DFT results

With r2SCAN meta-GGA, we obtain for Cu substituting for Pd in PdSe2 [Pa-3] (1 in 8) a substitution energy of 0.4 eV.
With DFT-LDA, we obtain for VF3 [R-3c, rhombohedral] a computed band gap of 0.0 eV.
With DFT-LDA, we obtain for V_Ga (q = 0) (3-fold site) in Ga2CS [R3m, rhombohedral] (28 atoms per supercell) a maximum site-projected spin moment of 0.099 μB.
With DFT (PBE), we obtain for AlSc2YN4 [Pmm2, orthorhombic] a hole eff. mass (directional harmonic avg.) of 0.305 m_0.
With DFT (PBE), we obtain for FePd [R-3m, rhombohedral] a net magnetization of 1.6 Bohr magnetons per atom. Experimentally, Fe0.5Pd0.5 (alloy, Fm-3m) has a saturation moment per atom of 1.586 μB.
Calculations on a (1 1 0)-oriented surface of ordered Mg0.5CdZn0.5SO [Amm2, orthorhombic] (8.7-Å-thick slab) with DFT (PBE) yield a γ_surf of 0.6 J/m2.
Calculations on a (100) film of RuNi (about 8 Å thick ({111} on the underlying cubic axes)) with DFT (PBE) yield a N(E) within ~0.2 eV of EF of 1.429 states/eV per atom.
Calculations on AlBN2 [Pmn21, orthorhombic] with DFT (PBEsol) yield a formation energy of -1.2 eV/atom.
Calculations on a (1 1 0)-oriented surface of CsCl-type AgLi [Pm-3m, cubic] (6.7-Å-thick slab) with revPBE (remark: doubtful) yield a N(E) within ~0.2 eV of EF of 0.302 states/eV per atom.
With r2SCAN meta-GGA, we obtain for a neutral Ga-on-Sc antisite (site 2 of 2) in Sc3GaN4 [P4/mmm] (32-atom cell, from the pure elements) an energy of formation of 4.5 eV.
Calculations on Ga_Nb in NbC [F-43m, cubic] (site fraction 1/16) with PET-OMAD-S (machine-learned potential) yield a substitution energy of 1.7 eV.
With DFT (PBEsol), we obtain for ordered ScAl0.5Ga0.5O3 [R3, rhombohedral] a formation energy of -3.0 eV/atom.
Calculations on ordered In0.5Al0.5Sb [P-4m2, tetragonal] with DFT (PBEsol) yield a polycrystalline shear modulus in the Voigt-Reuss-Hill approximation of 24.45 GPa, a Young's modulus (Voigt–Reuss–Hill average) of 62.76 GPa, an elastic tensor component C11 of 86.17 GPa, an elastic tensor component C12 of 22.60 GPa, an elastic tensor component C13 of 37.10 GPa and an elastic tensor component C33 of 69.34 GPa.
Calculations on Fe_Ge in ordered ZnSi0.5Ge0.5As2 [I-4, tetragonal] (site fraction 1/4) with r2SCAN meta-GGA yield a unit-cell parameter a of 5.620 Å, a unit-cell edge length c of 11.10 Å, a mean distance between the dopant and its 4 nearest neighbours of 2.402 Å and a ΔV/V (per-atom volumes) of -0.395 %.
Calculations on Ti_Al (site 1 of 2) in ordered In0.5Ga0.5AlSe3 [P1, triclinic] (dopant: Ti, 16.7%) with DFT (PBEsol) yield a unit-cell parameter a of 6.738 Å, a unit-cell parameter b of 6.747 Å, a unit-cell edge length c of 6.804 Å, a mean distance between the dopant and its 4 nearest neighbours of 2.449 Å and a ΔV/V (per-atom volumes) of 0.601 %.
Calculations on the (100) surface of ZrTiSi2 [Pmn21] (5.6 Å film) with DFT (PBE) yield a ⟨dNN⟩ of 2.503 Å, a slab thickness between the outermost nuclei of 3.919 Å and a min. internuclear distance of 2.396 Å.
With DFT-LDA, we obtain for Pb4HfSnSb2O13 [Cm] (remark: doubtful: it includes the strain energy of another functional's geometry) a mixing energy relative to Pb4Hf2Sb2O13 and Pb4Sn2Sb2O13 in the Imm2 structure of 1.090 meV/atom.
Calculations on ordered LiI0.25Cl0.75 [Pm-3m, cubic] with DFT (PBEsol) (remark: doubtful: the cell and its end members may not have kept one structure) yield a mixing energy relative to LiCl and LiI in the Fm-3m structure of 68.59 meV/atom.
Calculations on Hf_Y in Ru3YB2 [P6/mmm, hexagonal] (site fraction 1/6) with DFT (PBEsol) yield a unit-cell parameter a of 5.433 Å, a unit-cell edge length c of 2.995 Å, a mean distance between the dopant and its 20 nearest neighbours of 3.083 Å and a ΔV/V (per-atom volumes) of -0.627 %.
Calculations on a (0001) film of Rh3Si2 (about 10 Å thick) with DFT (PBEsol) yield a unit-cell parameter a of 3.967 Å, a ⟨dNN⟩ of 2.393 Å and a thickness t measured between outermost atomic centres of 8.043 Å.
Calculations on I_Te (site 2 of 3) in As2Te3 [C2/m, monoclinic] (site fraction 1/18) with MACE-MPA-0+D3(BJ) (machine-learned potential) yield a substitution energy of -0.4 eV.
Calculations on ReWSe4 [Cm, monoclinic] with PBE+D3(BJ) yield a unit-cell parameter a of 13.01 Å, a unit-cell parameter b of 3.234 Å, a unit-cell edge length c of 5.687 Å, a crystal density of 9.638 g/cm³, a ⟨dNN⟩ of 2.514 Å and a conventional unit-cell parameter β of 98.87 degrees.
Calculations on high-pressure rhombohedral KO3Cl with optB86b-vdW yield a computed minimum direct band gap of 5.157 eV. Measurements on KO3Cl (P21/m) find a band gap of 8.0 eV (reflection and photoemission yield spectra).
Calculations on a (1 1 0)-oriented surface of Ba2S3 [I41md, tetragonal] (8.6-Å-thick slab) with DFT (PBEsol) yield an ionization potential (IP) of 4.2 eV.